compound, experiment, functional, lattice thermal conductivity at 300 K by Slack's formula [W/(m K)]
MgO, thermal conductivity = 60 W/(m K) (295 K), Slack's formula on r2SCAN's elastic constants, 172.7